Simulation summary

[MACE-MPA-0 (machine-learned potential)] HfZrS4 (space group #11): volume = 21 Å³/atom
[SevenNet-0 (machine-learned potential)] SnGe3 (space group #160), under biaxial strain of +1% in the (0001) plane: volume = 27 Å³/atom
[r²SCAN] W2MoCrC4 (space group Cm): volume = 10 Å³/atom
[GGA-PBE] Sb2SiO5 (space group #36): volume = 14 Å³/atom
[GGA-PBE] In2CTe (space group #160), uniaxially strained by +0.75% along [0001]: volume = 26 Å³/atom
[SevenNet-l3i5 (machine-learned potential)] CoAgCuPd (space group #156), under biaxial strain of +0.8% in the (0001) plane: volume = 16 Å³/atom
[PET-OMAD-S (machine-learned potential)] PdNi2GeSi2 (space group P4mm), at 4 GPa: volume = 12 Å³/atom
[r2SCAN+rVV10] boron nitride (space group #187): volume = 9 Å³/atom [observed: BN (F-43m): volume = 5.91 Å³/atom (diffraction)]
[revTPSS] Sr2MgWO6 (space group Fm-3m): volume = 13 Å³/atom
[GGA-PBEsol] monoclinic lithium metavanadate (space group #15), uniaxially strained by -1.5% along [001]: volume = 11 Å³/atom
[MACE-MPA-0+D3(BJ) (machine-learned potential)] MgH2MoO5 (space group P-1): volume = 12 Å³/atom [observed: volume = 11.79 Å³/atom (diffraction)]
[PBE+D3(BJ)] AlIn2N3 (space group P-6m2): volume = 18 Å³/atom
[GGA-PBEsol] platinum digermanide (space group #58): volume = 17 Å³/atom [observed: volume = 17.39 Å³/atom (diffraction)]
[rev-vdW-DF2] Ge2BiGaTe5 (space group #156), P3m1 ordered phase, 10% dissimilar pairs: volume = 29 Å³/atom
[PET-OMAD-S (machine-learned potential)] TaNb3 (space group Fm-3m), +2% biaxial strain in the (001) plane: volume = 18 Å³/atom
[GGA-PBE] HfTi3Si8 (space group #38), under biaxial strain of -1% in the (100) plane: volume = 15 Å³/atom